DFT results

| crystal | symmetry | system | theory | remark | result | measured |
|---|---|---|---|---|---|---|
| monoclinic Pd2Co3In2 | C2/m | - | PBEsol | - | D_calc 10.23 g/cm³; mean nearest-neighbour (NN) spacing 2.529 Å; unit cell dimension a 8.608 Å; unit-cell edge length b 4.080 Å; length of lattice vector c 5.735 Å; β angle of the conventional unit cell 93.45 ° | - |
| LaLuAl2O6 | P4/mmm | at 3 GPa | HSE06 | - | unit cell dimension a 3.702 Å; length of lattice vector c 7.398 Å; D_calc 7.595 g/cm³; mean nearest-neighbour (NN) spacing 1.991 Å; minimum first-shell coordination distance d_min of Lu 2.574 Å; longest Lu–neighbour distance in the first coordination sphere 2.618 Å | - |
| tetragonal USbS | I4/mmm | - | MACE-MPA-0 (machine-learned potential) | - | isotropic shear modulus μ (Hill approximation) 46.01 GPa; E_VRH 112.5 GPa; elastic modulus C11 131.4 GPa; elastic modulus C12 75.20 GPa; elastic modulus C13 21.67 GPa; elastic modulus C33 119.0 GPa | - |
| GeSeTe | - | sheet, +1% biaxial strain in its plane | SOGGA | - | mean density of states in a window of roughly ±0.2 eV centred on EF 0.522 states/eV per atom; E_strain 1.824 meV/atom; average in-plane stress σ2D (+ tensile, − compressive) 0.844 N/m | - |
| cubic Sc2IrCu | Fm-3m | - | PET-OMAD-S (machine-learned potential) | - | isotropic shear modulus μ (Hill approximation) 48.19 GPa; E_VRH 128.6 GPa; elastic modulus C11 170.2 GPa; elastic modulus C12 108.7 GPa; elastic modulus C44 65.12 GPa; Poisson's ratio (Voigt–Reuss–Hill average) 0.334 | - |
| tetragonal CdTiN2 | I-42d | - | r2SCAN | - | electron effective mass m* 0.73 m_0 | - |
| GeIn2Te4 | R-3m | - | r2SCAN+rVV10 | - | D_calc 6.388 g/cm³; mean nearest-neighbour (NN) spacing 2.906 Å; unit cell dimension a 4.244 Å; length of lattice vector c 40.63 Å; average distance from the In site to its 6 nearest neighbors 3.018 Å | - |
| β-Mn2V2O7 | C2/m | -1.6% biaxial strain in the (001) plane | MN15 | doubtful | calculated VBM–CBM gap 4.35 eV | unstrained Mn2V2O7 (beta, monoclinic thortveitite-like, C2/m): band gap = 1.75 eV (powder, UV-vis diffuse reflectance) |
| rhombohedral Sc2PAlO6 | R3 | - | r2SCAN | doubtful | electron effective mass m* 3.28 m_0 | - |
| TaTi6 | I4/mmm | - | PBEsol | - | lowest zone-center optical phonon frequency (negative if imaginary) 65.57 cm-1 | - |
| monoclinic Ba5Mg | C2/m | - | PET-OMat-S (machine-learned potential) | - | isotropic shear modulus μ (Hill approximation) 5.91 GPa; E_VRH 14.44 GPa; Poisson's ratio (Voigt–Reuss–Hill average) 0.221; longitudinal sound velocity vl (polycrystalline) 2.180 km s⁻¹; S-wave velocity of the polycrystalline material 1.305 km s⁻¹; Debye temperature derived from elastic moduli 111.9 K | - |
| orthorhombic MnRhNi6 | Fmmm | - | r2SCAN | - | mean density of states in a window of roughly ±0.2 eV centred on EF 0.786 states/eV per atom; spin polarisation in the vicinity of the Fermi level -54.30 %; largest on-site spin moment 3.646 Bohr magnetons | - |